First-principles data

| Formula | Symmetry | Case | Method | Remark | Result | lab value |
|---|---|---|---|---|---|---|
| MgCd2Zn3Te6 | #156 | - | SevenNet-l3i5 (machine-learned potential) | - | Hill shear modulus 14.29 GPa; aggregate Young's modulus Y (VRH) 38.05 GPa; C11 56.00 GPa; C12 30.13 GPa; C13 23.79 GPa; C33 71.83 GPa | - |
| Pb2Sn2Se3Te | Amm2 | - | DFT-LDA | doubtful: the gap is so narrow that the bands may be crossed or inverted | calculated minimum direct band gap 0.497 eV | - |
| HfAlCN | P3m1 | - | GGA-PBEsol | - | formation enthalpy -0.6 eV/atom | - |
| Cd6S2SeTe3 | #156 | +2% uniaxial deformation along [0001], cell otherwise fixed | mTASK | - | calculated E_gap 1.5 eV | - |
| Nb3Ru5Ni4 | Pmmm | -2% biaxial strain in the (100) plane | r²SCAN+rVV10+SOC | - | electronic DOS in a window of about ±0.4 eV centered on the Fermi energy 0.759 states/eV per atom; strain energy 13.74 meV/atom; average in-plane stress (σ_xx + σ_yy)/2 (tensile > 0) -8.533 GPa | - |
| CdPtSi | Pnma | - | MS2 | doubtful: it includes the strain energy of another functional's geometry | formation enthalpy -0.3 eV/atom | - |
| Mn2PtPdNi2 | #123 | at p = 4 GPa | r²SCAN | - | electronic DOS in a window of about ±0.2 eV centered on the Fermi energy 0.553 states/eV per atom; spin polarization around the Fermi energy -43.47 %; largest atomic spin magnetic moment 3.920 μ_B; orbital magnetic moment of the most magnetic element 0.010 μ_B | - |
| LiAlO2 | #39 | - | r²SCAN | - | formation enthalpy -2.9 eV/atom | LiAlO2 (phase not stated): formation enthalpy -1190 kJ/mol (298 K) |
| Ba3SrAu2O | #12 | - | r²SCAN | - | lattice parameter along the a axis 7.295 Å; b 16.90 Å; c-axis length 4.985 Å; calculated density 6.728 g cm⁻³; mean NN distance 2.878 Å; conventional unit cell angle β 133.1 deg | - |
| PbSi6CGe6 | Cm | -0.5% biaxial strain in the (001) plane | GGA-PBEsol | - | atomic volume 20 A^3/atom | - |
| CoI3 | #12 | -0.8% strain applied along the [010] axis | r²SCAN+rVV10 | - | atomic volume 31 A^3/atom | - |
| K3AlF6 | #87 | - | PET-MAD-S 1.6+D3(BJ) (machine-learned potential) | - | formation enthalpy -3.5 eV/atom | K3AlF6 (I41/a): formation enthalpy -3330 kJ/mol, or -3.45 eV/atom (298 K, thermochemical tables) |
| SiH2Br2 | #15 | at p = 4 GPa | PBEsol+D3(BJ) | - | atomic volume 16 A^3/atom | - |
| LaY5Sb6 | #12 | - | r²SCAN | - | lattice parameter along the a axis 7.681 Å; b 13.31 Å; c-axis length 7.683 Å; calculated density 5.895 g cm⁻³; mean NN distance 3.103 Å; conventional unit cell angle β 109.5 deg | - |
| TiSnTaS6 | #156 | -1% strain applied along the [11-20] axis | rVV10 | - | electronic DOS in a window of about ±0.2 eV centered on the Fermi energy 0.329 states/eV per atom; strain energy 0.823 meV/atom; axial stress under uniaxial loading (tensile positive) -1.287 GPa | - |
| Ni2AgCu3Al2 | #160 | - | SevenNet-l3i5 (machine-learned potential) | without LO-TO splitting | top zone-centre optical mode 313 cm^-1 | - |
| Kr | #225 | - | QSGW | - | calculated E_gap 12.5 eV | Kr (solid, Fm-3m): band gap 11.6 eV (single crystal) |
| In4NPAs2 | #115 | - | r²SCAN | - | Hill shear modulus 31.98 GPa; aggregate Young's modulus Y (VRH) 83.68 GPa; C11 124.9 GPa; C12 39.22 GPa; C13 57.90 GPa; C33 95.52 GPa | - |
| Ni2Au3CuSn6 | #162 | biaxially strained by +0.5% in the (0001) plane | GGA-PBEsol | - | strain energy 0.313 meV/atom; average in-plane stress (σ_xx + σ_yy)/2 (tensile > 0) 0.765 GPa | - |
| Mo6Ru7 | #166 | - | GGA-PBEsol | - | incompressibility 302 GPa | - |
| K2PdCu2Cl8 | #12 | - | GGA-PBEsol | without LO-TO splitting | top zone-centre optical mode 355 cm^-1 | - |
| ordered Ta0.5Nb0.5Pd2 | #65 | - | HSE | without LO-TO splitting | top zone-centre optical mode 221 cm^-1 | - |
| Ce2CuRuSi2 | #115 | - | MACE-MPA-0 (machine-learned potential) | - | atomic volume 19 A^3/atom | - |
| AuCl3 | #14 | (001) biaxial strain, ε_∥ = +2.25%, ε_⊥ = 0 | evGW0@r²SCAN | - | onset of the high-absorption region (α ≥ 10/μm) 4.056 eV; optical reflectance for 589 nm light 11.74 %; index of refraction n for 589 nm light 2.042; extinction coefficient k at 589 nm 0.000; index of refraction n for 193 nm light 2.460; extinction coefficient k at 193 nm 1.475 | - |